Computed values

Task: estimate the LAK result for NiRu$_2$Co intermetallic (space group P$\bar{6}$m2, no. 187) (on the lattice of MoRu2Co).
Answer: net magnetic moment μ 1.39 Bohr magnetons per atom

Task: estimate the PBE+U result for manganese ruthenium oxide (Mn$_2$Ru$_2$O$_7$) (space group Fd$\bar{3}$m, no. 227).
Answer: net magnetic moment μ 0.67 Bohr magnetons per atom

Task: estimate the PBE result for MnFe$_3$PdNi$_3$ intermetallic (space group P4mm, no. 99) (+1% uniaxial strain along [110]) (remark: doubtful).
Answer: net magnetic moment μ 1.77 Bohr magnetons per atom

Task: estimate the PBEsol result for LaFeO3 (space group R-3c) (started as R3c).
Answer: net magnetic moment μ 0.61 Bohr magnetons per atom
Measurements on LaFeO3 (orthorhombic perovskite, Pnma) find a saturation moment per atom of 0.0088 μB (single crystal, in a saturating field, weak ferromagnetic moment of canted antiferromagnet, bulk).

Task: estimate the HSEsol result for FePS3 (space group C2/m) (remark: not the ground state).
Answer: net magnetic moment μ 0.00 Bohr magnetons per atom

Task: estimate the PBEsol result for Ni (space group Fm-3m) (at 4.5 GPa).
Answer: net magnetic moment μ 0.61 Bohr magnetons per atom
Measurements on Ni (fcc, Fm-3m) at ambient pressure find a saturation moment per atom of 0.6 μB.

Q: What does LDA give for CoPt (space group R-3m)?
A: The net magnetic moment μ is 1.00 Bohr magnetons per atom.
When CoPt (P4/mmm) is measured, the net moment is 1.2 μB/atom.

Q: What does PBE give for yttrium molybdenum selenide (YMoSe$_3$) (space group P3m1, no. 156) (+3.6% biaxial strain in the (0001) plane, other dimensions held)?
A: The net magnetic moment μ is 0.39 Bohr magnetons per atom.

Task: estimate the LDA (VWN) result for TaRuAlCo (space group Pmmm) (on the lattice of TaRuIrCo).
Answer: net magnetic moment μ 0.00 Bohr magnetons per atom

Q: What does PBE give for spinel Sc$_2$MnSe$_4$?
A: The net magnetic moment μ is 0.71 Bohr magnetons per atom.
Experimentally, it has a saturation moment per atom of 0.6786 μB (single crystal, in a saturating field, 0.5 K, pulsed-field magnetization to 23 T).

Q: What does LDA give for hexagonal praseodymium rhodium carbide (PrRh3C2) (space group P6/mmm)?
A: The net magnetic moment μ is 0.35 Bohr magnetons per atom.

Task: estimate the PBE+U result for lutetium nickel oxide (LuNi$_2$O$_4$) (space group C2/m, no. 12).
Answer: net magnetic moment μ 0.44 Bohr magnetons per atom

Task: estimate the PW91 result for calcite-type titanium borate.
Answer: net magnetic moment μ 0.20 Bohr magnetons per atom

Task: estimate the SCAN result for TbAs (terbium arsenide) (space group Fm$\bar{3}$m, no. 225) (-0.75% biaxial strain in the (001) plane).
Answer: net magnetic moment μ 3.00 Bohr magnetons per atom

Task: estimate the SCAN result for alpha-Sr2VO4 (space group I4/mmm) (-1.5% biaxial strain in the (110) plane).
Answer: net magnetic moment μ 0.14 Bohr magnetons per atom

Task: estimate the PBEsol result for PbRuO$_3$S (space group Amm2, no. 38).
Answer: net magnetic moment μ 0.19 Bohr magnetons per atom

Task: estimate the HSE06 result for NiNb$_2$O$_6$ (nickel niobate) (space group P$\bar{1}$, no. 2) (on the lattice of NiV2O6).
Answer: net magnetic moment μ 0.22 Bohr magnetons per atom

Task: estimate the PBE result for niobium vanadium silicide (NbVSi$_4$) (space group P2, no. 3).
Answer: net magnetic moment μ 0.00 Bohr magnetons per atom

Task: estimate the revPBE result for Co$_3$PdNi$_3$ intermetallic (space group R3, no. 146).
Answer: net magnetic moment μ 1.08 Bohr magnetons per atom

Q: What does LDA give for strontium calcium ruthenium oxide (SrCaRu$_2$O$_6$) (space group I$\bar{4}$2m, no. 121) (+3% biaxial strain in the (001) plane) (remark: doubtful)?
A: The net magnetic moment μ is 0.00 Bohr magnetons per atom.

Task: estimate the PBEsol result for a sheet of TiVTe4.
Answer: net magnetic moment μ 0.21 Bohr magnetons per atom

Q: What does PBE give for chromium niobium germanide (Cr$_4$Nb$_2$Ge$_5$) (space group Ibam, no. 72)?
A: The net magnetic moment μ is 0.00 Bohr magnetons per atom.

Q: What does HSE06 give for titanium tantalum oxide (TiTa$_3$O$_8$) (space group P2/m, no. 10)?
A: The net magnetic moment μ is 0.12 Bohr magnetons per atom.

Task: estimate the rVV10 result for strontium cobalt tungsten sulfide (Sr$_2$CoWS$_6$) (space group Fm$\bar{3}$m, no. 225) (at 8 GPa).
Answer: net magnetic moment μ 0.09 Bohr magnetons per atom